{"formula": "NbRuMo2", "sg": "No. 225", "xc": "PET-OMat-S (machine-learned potential)", "remark": "without LO-TO splitting", "highest zone-center phonon [cm-1]": 206}
{"formula": "NiRhZnSi", "sg": "No. 216", "case": "under an applied pressure of 6 GPa", "xc": "PET-OMat-S (machine-learned potential)", "remark": "without LO-TO splitting", "highest zone-center phonon [cm-1]": 273}
{"formula": "Cu2InScO4", "sg": "No. 164", "case": "in the unit cell of Cu2InAlO4", "xc": "r2SCAN+D3(BJ)", "remark": "without LO-TO splitting", "highest zone-center phonon [cm-1]": 823}
{"formula": "GeZnO2", "sg": "P4mm", "xc": "rev-vdW-DF2", "remark": "without LO-TO splitting", "highest zone-center phonon [cm-1]": 561}
{"formula": "WAl", "sg": "No. 65", "xc": "r²SCAN", "remark": "without LO-TO splitting", "highest zone-center phonon [cm-1]": 365}
{"formula": "TiNbRu2", "sg": "No. 225", "case": "under an applied pressure of 15 GPa", "xc": "SevenNet-0 (machine-learned potential)", "remark": "without LO-TO splitting", "highest zone-center phonon [cm-1]": 204}
{"formula": "CaAl2ZrO6", "sg": "No. 44", "xc": "MACE-MPA-0 (machine-learned potential)", "remark": "without LO-TO splitting", "highest zone-center phonon [cm-1]": 744}
{"formula": "Nowotny–Juza LiZnN", "case": "(110)-plane biaxial strain: +0.8%", "xc": "PBEsol", "remark": "without LO-TO splitting", "highest zone-center phonon [cm-1]": 483}
{"formula": "hcp Mg", "sg": "No. 194", "case": "under uniaxial strain of +2.25% in the [11-20] direction", "xc": "PBEsol", "remark": "without LO-TO splitting", "highest zone-center phonon [cm-1]": 256, "lab value": "unstrained Mg (hcp, P63/mmc): highest zone-centre phonon = 241 cm⁻¹ (290 K, Γ3+ mode, from force-constant fit to measured phonon data)"}
{"formula": "NaYAsBr", "sg": "No. 160", "case": "(0001)-plane biaxial strain: -1%", "xc": "LDA", "remark": "without LO-TO splitting", "highest zone-center phonon [cm-1]": 216}
{"formula": "w-BN", "sg": "P63mc", "xc": "PBE", "remark": "without LO-TO splitting", "highest zone-center phonon [cm-1]": 1114, "lab value": "BN (hexagonal, AA' stacking, P63/mmc): highest zone-centre phonon = 1366 cm⁻¹ (Raman spectroscopy)"}
{"formula": "Nb7NiSi8", "sg": "Pm", "xc": "MACE-MPA-0 (machine-learned potential)", "remark": "without LO-TO splitting", "highest zone-center phonon [cm-1]": 406}
{"formula": "GaAl4P5", "sg": "No. 44", "xc": "LDA", "remark": "without LO-TO splitting", "highest zone-center phonon [cm-1]": 452}
{"formula": "rutile VO2", "sg": "P42/mnm", "xc": "LDA", "remark": "without LO-TO splitting", "highest zone-center phonon [cm-1]": 722, "lab value": "VO2 (low-temperature phase, P21/c): highest zone-centre phonon = 710 cm⁻¹ (infrared-active, E perpendicular to a_m, infrared spectroscopy)"}
{"formula": "hcp Zn", "sg": "No. 194", "case": "under uniaxial strain of +2% in the [0001] direction, other dimensions fixed", "xc": "PBEsol", "remark": "without LO-TO splitting", "highest zone-center phonon [cm-1]": 141, "lab value": "unstrained Zn (hcp, P63/mmc): highest zone-centre phonon = 4.57 THz (80 K, Γ3+ mode)"}
{"formula": "KNaSbNbO6", "sg": "F-43m", "case": "+3% biaxial strain in the (110) plane, other dimensions held", "xc": "PBE", "remark": "without LO-TO splitting", "highest zone-center phonon [cm-1]": 762}
{"formula": "In3PAs2", "sg": "No. 44", "xc": "GFN1-xTB (tight binding)", "remark": "without LO-TO splitting", "highest zone-center phonon [cm-1]": 326}
{"formula": "zinc-blende CdS", "sg": "No. 216", "xc": "RPBE", "remark": "without LO-TO splitting", "highest zone-center phonon [cm-1]": 208, "lab value": "CdS (F-43m): highest zone-centre phonon = 246 cm⁻¹ (film, 4.1 nm, 100 K, in situ resonant Raman)"}
{"formula": "hcp Fe", "case": "(0001)-plane biaxial strain: +1%", "xc": "PBEsol", "remark": "without LO-TO splitting", "highest zone-center phonon [cm-1]": 342}
{"formula": "WCo3Si8", "sg": "No. 65", "xc": "PET-OMat-S (machine-learned potential)", "remark": "without LO-TO splitting", "highest zone-center phonon [cm-1]": 372}
{"formula": "InGa3Al2P6", "sg": "No. 156", "xc": "SevenNet-0 (machine-learned potential)", "remark": "without LO-TO splitting", "highest zone-center phonon [cm-1]": 398}
{"formula": "PtNi2IrGe2Si2", "sg": "No. 6", "xc": "PET-OMat-S (machine-learned potential)", "remark": "without LO-TO splitting", "highest zone-center phonon [cm-1]": 374}
{"formula": "MoSi4C5", "sg": "No. 156", "xc": "PET-OMAD-S (machine-learned potential)", "remark": "without LO-TO splitting", "highest zone-center phonon [cm-1]": 859}
{"formula": "HfTi3O8", "sg": "No. 71", "xc": "PBEsol", "remark": "without LO-TO splitting", "highest zone-center phonon [cm-1]": 801}